DFT results

LDA predicts that a freestanding sheet of Sn<sub>2</sub>Pt<sub>2</sub>S<sub>3</sub>Se<sub>5</sub> (Pm, #6) (2-layer slab) (remark: doubtful) has an E<sub>vac</sub> − E<sub>VBM</sub> of 5.9 eV. PBE gives a freestanding sheet of Al<sub>3</sub>Se<sub>2</sub>S an E<sub>vac</sub> − E<sub>VBM</sub> of 5.9 eV. vdW-DF-C09 predicts that a freestanding sheet of bismuth(III) telluride (R-3m, #166) (3-layer slab) has an E<sub>vac</sub> − E<sub>VBM</sub> of 4.9 eV. Experimentally, Bi2Te3 (R-3m) has an ionisation energy of 5.3 eV (photoemission threshold). PBE0@PBE predicts that the (010) surface of GaAl4Sb5 (Imm2) (10.9 Å film) has an E<sub>vac</sub> − E<sub>VBM</sub> of 5.4 eV. HSE06@PBE gives Na<sub>2</sub>CdSnTe<sub>4</sub>(100) surface (I-42m, #121) (film thickness 4.1 Å) an E<sub>vac</sub> − E<sub>VBM</sub> of 6.0 eV. PBE0@PBE gives a freestanding sheet of SnGeSeTe (Pm, #6) (1L) (remark: doubtful) an E<sub>vac</sub> − E<sub>VBM</sub> of 5.2 eV. HSE06@PBE predicts that CuPt-ordered Ga<sub>2</sub>PAs(11-20) surface (R3m, #160) (film thickness 6.0 Å) has an E<sub>vac</sub> − E<sub>VBM</sub> of 5.6 eV. r2SCAN+rVV10 predicts that the (110) surface of galena (PbS) (Fm-3m) (10.4 Å film) has an E<sub>vac</sub> − E<sub>VBM</sub> of 4.4 eV. In the lab, PbS (Fm-3m) shows an ionisation energy of 5 eV (photoemission threshold). LDA predicts that the (111) surface of PbF2 (Fm-3m) (13.8 Å film) has an E<sub>vac</sub> − E<sub>VBM</sub> of 7.0 eV. PBEsol predicts that alpha-sodium disulfide(10-10) surface (film thickness 17.5 Å) has an E<sub>vac</sub> − E<sub>VBM</sub> of 3.7 eV. RPBE predicts that the (11-20) surface of hexagonal antiperovskite Ba3NSb (P63/mmc) (11.4 Å film) has an E<sub>vac</sub> − E<sub>VBM</sub> of 1.2 eV. PBE gives alpha-copper indium diselenide(110) surface (film thickness 4.1 Å) an E<sub>vac</sub> − E<sub>VBM</sub> of 5.3 eV. In experiments on CuInSe2 (I-42d), the ionisation energy is 5.65 eV (single crystal, (011) face, photoelectron spectroscopy). PBE0@PBE predicts that monoclinic zirconium dioxide(010) surface (film thickness 10.4 Å) has an E<sub>vac</sub> − E<sub>VBM</sub> of 5.2 eV. HSE06 predicts that BiTaTe<sub>4</sub>(100) surface (Pmn2<sub>1</sub>, #31) (film thickness 7.7 Å) has an E<sub>vac</sub> − E<sub>VBM</sub> of 5.2 eV. PBE+D3(BJ) predicts that a freestanding sheet of 3R-indium monoselenide (1L) has an E<sub>vac</sub> − E<sub>VBM</sub> of 6.0 eV. PBE+D3 predicts that a sheet of Zn2PI (remark: doubtful) has an E<sub>vac</sub> − E<sub>VBM</sub> of 4.1 eV. PBE gives NbVO<sub>5</sub>(100) surface (Pmn2<sub>1</sub>, #31) (film thickness 5.6 Å) an E<sub>vac</sub> − E<sub>VBM</sub> of 7.3 eV. PW91 gives the (110) surface of zinc-blende SiGe (F-43m) (3.9 Å film, hydrogen-capped) an E<sub>vac</sub> − E<sub>VBM</sub> of 5.0 eV. PBEsol gives BaSbBr(010) surface (Fdd2, #43) (film thickness 10.2 Å) an E<sub>vac</sub> − E<sub>VBM</sub> of 3.6 eV. LDA predicts that a freestanding sheet of boron nitride (P-6m2, #187) (1L) has an E<sub>vac</sub> − E<sub>VBM</sub> of 6.1 eV. revPBE gives the (001) surface of PtS2 (Pnnm) (3.7 Å film) an E<sub>vac</sub> − E<sub>VBM</sub> of 4.9 eV. PBEsol predicts that scandium tantalate(100) surface (I-4m2, #119) (film thickness 7.8 Å) has an E<sub>vac</sub> − E<sub>VBM</sub> of 7.1 eV. LAK predicts that a sheet of Sn2S2SeTe (remark: doubtful) has an E<sub>vac</sub> − E<sub>VBM</sub> of 5.1 eV. HSE06 gives CdZnS<sub>2</sub>(11-20) surface (R3m, #160) (film thickness 3.9 Å) an E<sub>vac</sub> − E<sub>VBM</sub> of 6.7 eV.